Simulation summary

r2SCAN shifted to the HSE06 gap run on SrMnPu2N4 (Cmcm) finished: refractive index n along [100] at λ = 589 nm = 3.54, nb(589 nm) = 3.53, c-axis refractive index at 589 nm = 3.53
DFT (r2SCAN) run on Sc4SnC2As (P-6m2) finished: spectral position of the reflectivity minimum = 690 nm, minimum reflectance of the dip = 50 %
r2SCAN+U run on CuMnO2 (C2/m) finished: electric field gradient Vzz at Cu = -8.41 ×10²¹ V/m², ηQ(Cu) = 0.21, Cu NQCC (absolute value) = 44.7 MHz, max. NQR freq. (Cu) = 22.5 MHz, electric field gradient Vzz at Mn = 2.45 ×10²¹ V/m², ηQ(Mn) = 0.28; vs measured: field gradient asymmetry 0.2 (for Cu, at 80 K, by nuclear magnetic and quadrupole resonance, on a powder), NQR frequency 27.2 MHz (for Cu, for ⁶³Cu, at 80 K, by nuclear quadrupole resonance, on a powder)
r2SCAN+rVV10 run on LaPd4Bi4 (I4/m) finished: elastic stiffness constant C16 = 9.7 GPa
DFT (r2SCAN) run on Hf₄Ru₃Zn (Pmmm, #47) finished: average QTAIM charge of Hf = 1.51 e, average QTAIM charge of Ru = -1.71 e, average QTAIM charge of Zn = -0.89 e
DFT (r2SCAN) run on Ti₃Si (Pm3̄m, #221) finished: mean Ti Bader volume = 12.9 Å3, mean Si Bader volume = 23.5 Å3
DFT (r2SCAN) run on Sc₄MgRh₃ (P4/mmm, #123) finished: L* (CIELAB colour) = 67, a* value = 8, b* value = -2, CIELAB chroma C* = 8
DFT (r2SCAN) run on ZnO (Pbca) finished: bulk modulus B0 = 136 GPa; vs measured: ZnO (wurtzite, P63mc): bulk modulus 144 GPa (single crystal, average computed from measured stiffnesses)